Benchmark for KHAs2O6 (P21/c)

Volume. Calculations give 14.22 Å³/atom with PET-OMat-S (machine-learned potential), 13.44 Å³/atom with r2SCAN and 14.24 Å³/atom with PBE. Experiment gives 13.29 Å³/atom (293 K, diffraction).